Computed values

MoW3Ir2Ni2 (Fmm2) / r2SCAN / volume per atom: 14 Å^3/atom
Ir2Cu3Al3 (P-62m) / PBEsol / heat of formation: -0.4 eV/atom
CsRbSe (F-43m) / SevenNet-0 (machine-learned potential) / bulk modulus: 13 GPa
Ba2SrAg (P4/mmm) / rMS-RPBEl / D(E) averaged from about 0.2 eV below to about 0.2 eV above EF: 1.101 states/eV per atom / ⟨vF⟩: 2.825 10⁵ m/s
Sb2AsSe (C2/m) / PBEsol / volume per atom: 25 Å^3/atom
Li5Ag3 (Cmmm) / r2SCAN / heat of formation: -0.1 eV/atom
Ga5AlP2As4 (R3), +1.2% uniaxial strain along [1-100] / SevenNet-0 (machine-learned potential) / lowest optical-branch frequency at the BZ center (negative for an imaginary mode): 74.42 cm^-1
Na4Cd2S2TeSe (Cm) / PBEsol / theoretical electronic band gap: 1.1 eV
Mg3CdZn2Se6 (P3m1) / PBEsol (remark: without LO-TO splitting) / maximum zone-center phonon frequency (no LO-TO splitting): 322 cm^-1
iron disilicide (FeSi2) (Fmmm) / vdW-DF-cx (remark: doubtful: it includes the strain energy of another functional's geometry) / heat of formation: -0.4 eV/atom [experimental value: FeSi2 (Cmce): formation enthalpy -81.17 kJ/mol]
perovskite Sc3AlN / HSE06 / volume per atom: 17 Å^3/atom
BaZn2 (P6/mmm) / LDA / heat of formation: -0.1 eV/atom
Mg3ZnSeTe3 (Cm), +0.75% biaxial strain in the (100) plane / HSE06 / longest Se bond length in the first coordination shell: 2.652 angstrom / perpendicular strain ε⊥ along the (100) normal: -0.541 %
In5GaAl2O12 (P1), +1% biaxial strain in the (100) plane / PBEsol / static dielectric constant κ: 13
YZn5 (P6/mmm) / MACE-MPA-0 (machine-learned potential) / volume per atom: 17 Å^3/atom [experimental value: volume 17.00 Å³/atom (diffraction)]
PdP2 (C2/c), -0.8% uniaxial strain along [001] / PBEsol / theoretical lowest direct bandgap: 0.557 eV
LuAlSi2O7 (C2) / r²SCAN+D3(BJ)-ATM / heat of formation: -3.3 eV/atom
GaAlBP3 (Imm2) / r2SCAN / volume per atom: 17 Å^3/atom
KSbO2 (C2/c) / PBE0 / theoretical electronic band gap: 3.6 eV
Y2ScInN4 (Cmmm), -2% uniaxial strain along [010] / SevenNet-l3i5 (machine-learned potential) / strain energy Es: 3.353 meV atom⁻¹ / σ_uniaxial (tensile > 0): -4.048 GPa
Ca2CuO2Cl (R-3m) / PBEsol / static dielectric constant κ: 8
CoCN2 (P63/mmc), -2% biaxial strain in the (0001) plane / HSE06 / volume per atom: 9 Å^3/atom
Hg4S2SeTe (I-42m) / MACE-MPA-0 (machine-learned potential) / bulk modulus: 41 GPa
KNa2P (Pmmn) / HSE06 / volume per atom: 28 Å^3/atom